First-principles data

YScCu2Ga2 (P-3m1, #164) / SevenNet-0 (machine-learned potential) / formation energy: -0.54 eV/atom
manganese (R-3m, #166) / rev-vdW-DF2 / volume: 10.5 Å³/atom; vs experimental value: Mn (I-43m): volume 12.20 Å³/atom (diffraction)
Ta3TiMo2 (P4/mmm) / DFT (r2SCAN) / volume: 17.0 Å³/atom
Mg2CdTeSe2 (P21, #4) / DFT (r2SCAN) / mean electronic relative permittivity: 5.114 / long-wavelength refractive index (mean over directions): 2.261
ScAuO2 (R-3m, #166), +3% biaxial strain in the (0001) plane, other dimensions held / DFT (r2SCAN) / energy relative to the unstrained cell: 20.19 meV/atom / mean in-plane stress, positive in tension: 7.594 GPa
Bi4Sb2S3 (P-3m1) / r2SCAN+rVV10 / mean electron effective mass: 0.11 m_e
distrontium cuprate (Immm, #71) / DFT (LDA) / density of states within about 0.2 eV of the Fermi level: 0.119 states/eV per atom
Sr2PdPtSn6 (Amm2, #38) / DFT (r2SCAN) / formation energy: -0.62 eV/atom